How well do first-principles methods describe Na3CrP2O8 (C2/c)?

Net moment. Calculations give 0.214 μB/atom with r2SCAN and 0.214 μB/atom with PBE+U. Experiment gives 0.2071 μB (saturation moment per atom, powder, in a saturating field, 1.6 K, pulsed-field magnetisation scaled to SQUID data).